HSE06 run on La2Cu2GeSn in P3m1, on the lattice of Y2Cu2GeSn finished: electronic density of states near the Fermi level (within about 0.2 eV) = 0.120 states/eV per atom
HSE06 run on orthorhombic TiW2C2 in Immm, fixed TiV2C2 cell finished: computed band-gap energy = 0.0 eV
HSE06 run on chalcopyrite AgGaS2 in I-42d, under biaxial strain of -1.5% in the (110) plane finished: mean atomic volume = 21 Å³/atom [lab value: unstrained AgGaS2 (I-42d): volume = 21.15 Å³/atom (diffraction)]
SOGGA11 run on monoclinic HgPb2I4 in C2/m finished: computed band-gap energy = 2.3 eV
MACE-MPA-0 (machine-learned potential) run on rhombohedral NbV2C2 in R-3m finished: formation energy per atom = -0.5 eV atom⁻¹
r2SCAN+rVV10 run on orthorhombic CdPb3S3Se in Pmmm finished: computed band-gap energy = 0.3 eV
MACE-MPA-0 (machine-learned potential) run on rhombohedral Cd3Sn2Se2Te3 in R3m, fixed Pb3Sn2Se2Te3 cell (remark: without LO-TO splitting) finished: ω_max(Γ) = 139 1/cm
LDA run on tetragonal FrNa2AsO4 in I-42m finished: wavenumber of the lowest-lying optical phonon at the Brillouin zone centre (negative if imaginary) = 75.34 1/cm
GGA-PBEsol run on monoclinic Ti4Ga3Si5 in Cm (remark: without LO-TO splitting) finished: ω_max(Γ) = 386 1/cm
PET-MAD-S 1.6+D3(BJ) (machine-learned potential) run on trigonal Cs2ScLuS4 in P-3m1 finished: elastic stiffness c44 = 26.30 GPa, VRH Poisson's ratio = 0.260, longitudinal wave speed c_L in a polycrystal = 4.269 km s⁻¹, isotropic aggregate V_S = 2.431 km s⁻¹, Debye temperature (elastic) = 270.6 K
GGA-PBEsol run on tetragonal HfTi2InB in P4/mmm finished: formation energy per atom = -0.4 eV atom⁻¹
optB86b-vdW run on hexagonal MgCuGa in P-62m finished: electronic density of states near the Fermi level (within about 0.2 eV) = 0.335 states/eV per atom
r²SCAN run on orthorhombic Ga5As4Sb in Imm2 (remark: without LO-TO splitting) finished: ω_max(Γ) = 264 1/cm
HSE06 run on cubic RbVN2 in Fd-3m finished: mean atomic volume = 17 Å³/atom
PET-OMAD-S (machine-learned potential) run on YPtSb in F-43m finished: mean atomic volume = 23 Å³/atom [lab value: volume = 23.05 Å³/atom (diffraction)]
CAM-B3LYP run on Sr2CrNbO6 in C2/m, +3% uniaxial strain along [010] (remark: not the ground state) finished: magnetic moment = 0.3 μB per atom
PBEsol+DMFT run on MnP-type PdSi in Pnma finished: largest persistent d-electron local moment in the paramagnet = 0.000 μ_B, largest unscreened (instantaneous) d-shell local moment = 0.780 μ_B, m*/m_band = 1.013
rVV10 run on Br2ICl in C2/m, +3% biaxial strain in the (001) plane, other dimensions held (remark: doubtful: it relaxed to a cell whose proportions differ from the given one's by over 8%) finished: strain energy per atom = 5.966 meV per atom, mean in-plane stress σ_∥ (positive = tensile) = 0.900 GPa
PET-OMat-S (machine-learned potential) run on tetragonal CdScSe2 in P4/mmm finished: elastic stiffness c44 = 9.03 GPa, VRH Poisson's ratio = 0.345
HSE06 run on Ga3AlP4 in P-43m finished: computed band-gap energy = 2.3 eV
GGA-PBEsol run on Bi6WO12 in R-3 finished: computed band-gap energy = 2.2 eV
r²SCAN run on Mg3Hf2TiIr3Ga3 in Imm2, +1.2% biaxial strain in the (001) plane finished: largest Mg–ligand distance in the first coordination shell = 3.294 Å, out-of-plane strain ε_⊥ for the (001) orientation = -1.747 %
HISS run on cubic PtPdNi4 in F-43m finished: electronic density of states near the Fermi level (within about 0.2 eV) = 0.369 states/eV per atom, DOS spin polarization near E_F = -53.75 %, largest on-site spin moment = 0.919 μ_B
LDA run on In2Sb2SeSTe4 in P2/m (remark: without LO-TO splitting) finished: ω_max(Γ) = 189 1/cm